ZrNbWPd (Immm) (+2% uniaxial strain along [010], other dimensions held) was studied in GGA-PBEsol (remark: without LO-TO splitting), where its highest zone-center phonon equals 240 cm-1.
Within GGA-PBEsol, SnAgMg (No. 194) is found to have a density of 6.658 g/cm³, a mean distance to the nearest neighbour of 2.892 Å, a lattice constant a of 4.809 Å, a lattice constant c of 6.249 Å and a mean distance from the Mg site to its 12 nearest neighbours of 3.176 Å.
ε-TiO (+3% biaxial strain parallel to (0001)) was studied in GGA-PBEsol (remark: without LO-TO splitting), where its highest zone-center phonon equals 540 cm-1.
cristobalite-type PNO (No. 24) was studied in HSEsol, where its theoretical smallest direct gap equals 7.165 eV.
Within GGA-PBEsol, Mg2Cs2PAs (No. 99) is found to have a volume of 29 Å³/atom.
Within r²SCAN, Ti2SiGe3 (No. 5) is found to have a volume of 15 Å³/atom.
CaSr2BaTe4 (No. 10) (+1% biaxial strain parallel to (100), zero out-of-plane strain) was studied in rev-vdW-DF2, where its theoretical smallest direct gap equals 1.601 eV.
ZrWTiN2 (Cc) was studied in GGA-PBEsol (remark: without LO-TO splitting), where its highest zone-center phonon equals 635 cm-1.
SiO2 (No. 20) (pressure: 4 GPa) was studied in GGA-PBEsol, where its elastic Debye temperature equals 409.6 K. As measured, SiO2 (phase not stated) at ambient pressure has a Debye temperature of 586 K (single crystal).
Zn4SSe2Te (No. 121) (uniaxial ε_[001] = -3%, ε_⊥ = 0) was studied in DFT-LDA, where its theoretical smallest direct gap equals 1.351 eV.
Within GGA-PBEsol, SrAl4S7 (C2/c) (-2% uniaxial strain along [010]) is found to have an energy relative to the unstrained cell of 1.599 meV/atom and a uniaxial stress, positive in tension of -1.088 GPa.
SnTiS4 (No. 164) (+1.5% biaxial strain parallel to (0001)) was studied in MACE-MPA-0+D3(BJ) (machine-learned potential), where its volume equals 21 Å³/atom.
In6PAs2Sb3 (No. 156) was studied in PET-MAD-S 1.6 (machine-learned potential), where its lowest optical phonon at the zone centre (negative if imaginary) equals 24.51 cm⁻¹, its mean lattice thermal conductivity at 300 K equals 9.483 W/(m K), its lattice thermal conductivity across the c axis at 300 K equals 10.12 W/(m K), its lattice thermal conductivity along the c axis at 300 K equals 8.205 W/(m K) and its mean lattice thermal conductivity at 300 K with a single isotope of each element equals 9.520 W/(m K).
Within rVV10, ZrMoS4 (Pmmn) (+3.6% uniaxial strain along [100], other dimensions held) (remark: without LO-TO splitting) is found to have a highest zone-center phonon of 359 cm-1.
Sn2Ge2SSe3 (No. 6) was studied in rVV10, where its theoretical band gap equals 0.7 eV.
Within GGA-PBEsol, Cs2BaCd2Se4 (C2/m) (+3.6% uniaxial strain along [100], other dimensions held) is found to have a static dielectric constant of 12.
Al2In3P5 (No. 44) was studied in GFN1-xTB (tight binding), where its volume equals 24 Å³/atom.
La4N2Te3 (No. 15) was studied in rev-vdW-DF2, where its theoretical smallest direct gap equals 1.180 eV.
Within HSE, Nb2Ta4C3 (No. 157) is found to have a theoretical band gap of 0.0 eV.
Au3Pt (No. 12) (+2.4% biaxial strain parallel to (001), zero out-of-plane strain) was studied in r²SCAN (remark: doubtful: the average over energy may be far from the value at the Fermi level itself, and can even change the other way), where its density of states within about 0.2 eV of the Fermi level equals 0.366 states/eV per atom.
BeO (No. 136) (-1% [110] uniaxial strain) was studied in DFT-LDA, where its volume equals 7 Å³/atom. Experiment gives unstrained BeO (P42/mnm) a volume of 6.97 Å³/atom (diffraction).
Within HSE, Pd2Ni3Co (No. 156) (fixed CoNi3Cu2 cell) is found to have a density of states within about 0.2 eV of the Fermi level of 0.475 states/eV per atom, a spin polarisation near the Fermi level of -43.21 % and a largest spin moment on one atom of 2.006 μB.
chalcopyrite SnZnP2 (No. 122) (+0.8% biaxial strain parallel to (100)) was studied in HSE, where its theoretical band gap equals 1.6 eV. Experiment gives unstrained SnZnP2 (I-42d) a band gap of 1.66 eV (298 K, direct).
Within r²SCAN, Co2Nb (No. 227) is found to have a theoretical band gap of 0.0 eV. Experiment gives Co2Nb (Fd-3m) a band gap of 0 eV (MgCu2 type, a metal, no gap).